DFT results

C₁₃H₁₈BF₄NO₂ (space group P2₁) | r²SCAN+rVV10 | calculated VBM–CBM gap: 4.59 eV
BaAg₂MnS₄ (space group I222) | HSE06 | calculated VBM–CBM gap: 0.00 eV
FrLaNb2O7 (space group P4/mmm) | r2SCAN | calculated VBM–CBM gap: 2.07 eV
KSrMnO4 (space group P212121) | HSE06 | calculated VBM–CBM gap: 3.42 eV
ordered Cs₀.₅Rb₀.₅ClF (space group I4mm) | HSE06 | calculated VBM–CBM gap: 4.66 eV
CrTa₂O₅N (space group Pmn2₁) | HSE06 | calculated VBM–CBM gap: 3.20 eV
TlCuGaF₆ (space group C2) | HSE06 | calculated VBM–CBM gap: 4.12 eV
C₂₀H₁₅AuN₂Sn (space group C2/c) | HSE06 | calculated VBM–CBM gap: 4.85 eV
SrLaSe2F (space group P4/nmm) | HSE06 | calculated VBM–CBM gap: 0.75 eV
Au13Ge2 (space group P-1) | r2SCAN | calculated VBM–CBM gap: 0.00 eV
SrLa₂Ni₂ (space group P4/mbm) | r2SCAN | calculated VBM–CBM gap: 0.00 eV
Cs₂H₂As₂O₇ (space group C2/c) | HSE06 | calculated VBM–CBM gap: 5.78 eV
BiAlGeO5 (space group Pbam) | HSE06 | calculated VBM–CBM gap: 3.30 eV
MgNiIr₂ (space group C2/m) | r2SCAN | calculated VBM–CBM gap: 0.00 eV
IrSb₂ (space group P2₁/c) | HSE06 | calculated VBM–CBM gap: 0.76 eV; vs measured: band gap = 0.98 eV (polycrystal, from high-temperature transport measurements)
InNp2Cl8 (space group C2/m) | HSE06 | calculated VBM–CBM gap: 0.17 eV